B8 barium oxide, +1.2% uniaxial strain along [1-100] / SG4 / static permittivity: 28.3 [experiment: unstrained BaO (Fm-3m): static permittivity = 34 (dielectric measurement up to radio frequencies)]
orthorhombic intermetallic La$_{2}$Ni$_{2}$Al [Immm, no. 71] / WC / computed band gap: 0.00 eV
BaPdCuGa [R3m], +3% biaxial strain in the (0001) plane / PBEsol (remark: without LO-TO splitting) / top optical phonon: 175 cm⁻¹
Cs2Na3H5 [C2/m] / PBEsol+D3 (remark: doubtful: it includes the strain energy of another functional's geometry) / energy of formation: -0.21 eV per atom
orthorhombic palladium silver oxide PdAgO$_{2}$ [Pmmm, no. 47], -1% biaxial strain in the (001) plane / r²SCAN / volume: 13.5 Å³ per atom
monoclinic HgIn$_{2}$TeSe$_{3}$ [Cm, no. 8] / AM05 (remark: doubtful) / hole mass (harmonic mean over directions): 0.180 m_e
trigonal lanthanum silver cadmium antimonide LaAgCdSb$_{2}$ [P3m1, no. 156], +3% shear strain between [11-20] and [1-100] / HSE06 (remark: without LO-TO splitting) / top optical phonon: 142 cm⁻¹
orthorhombic tantalum titanium silicide TaTiSi [Fmmm, no. 69] / PBEsol / bulk modulus: 188 GPa
BN [F-43m], -0.5% biaxial strain in the (111) plane / HSE06+BSE / refractive index at 589 nm with excitons: 2.245 [experiment: unstrained BN (zincblende, F-43m): refractive index = 2.117 (nominally at 540-590 nm)]
Fr2Cs3NaH6 [Cm] / HISS / computed band gap: 3.29 eV
WMo2 [P-1], +3% biaxial strain in the (010) plane / MVS / density of states within about 0.2 eV of the Fermi level: 0.535 states/eV per atom
Rh2O3(II)-type indium oxide, +4.5% biaxial strain in the (001) plane / PBEsol / energy relative to the unstrained cell: 40.74 meV/atom / mean in-plane stress, positive in tension: 11.10 GPa